DFT results

With GGA-PBE, we obtain for MnSnN2 (C2/m) (+0.8% biaxial strain in the (010) plane) a V/N of 12.0 A^3/atom.

With HSEsol, we obtain for a 2D sheet of ordered Sn0.5Ge0.5Te (remark: doubtful) an electron affinity (EA) of 3.19 eV.

With GFN1-xTB (tight binding), we obtain for CaF2-type NiSi2 (-1.2% uniaxial strain along [001]) an E_strained − E_unstrained of -0.131 meV per atom and a uniaxial tensile stress (negative in compression) of 0.129 GPa.

In experiments on Cu (Fm-3m), the volume is 11.58 Å³/atom (diffraction). With GGA-PBEsol, we obtain for Cu a V/N of 11.5 A^3/atom.

Calculations on FeNi7 (Cmmm, #65) (-1.2% uniaxial strain along [001]) with PET-OMat-S (machine-learned potential) yield a V/N of 10.8 A^3/atom.

With GGA-PBE, we obtain for InGaAlP3 (Cm, #8) an electron effective mass of 0.15 m₀.

With GGA-PBE, we obtain for SrPbNb2O6 (P4/mmm, #123) (+1% uniaxial strain along [001]) an a-axis length of 4.056 Å, a c of 8.249 Å, a theoretical density of 7.056 g/cm3, an average distance from each atom to its closest neighbor of 2.201 Å, a smallest first-neighbour distance of oxygen of 2.028 Å and a maximum first-shell bond length around oxygen of 2.091 Å.

Calculations on Pd3Ru2PtSi3 (Amm2, #38) with LAK yield a theoretical band gap Eg of 0.00 eV.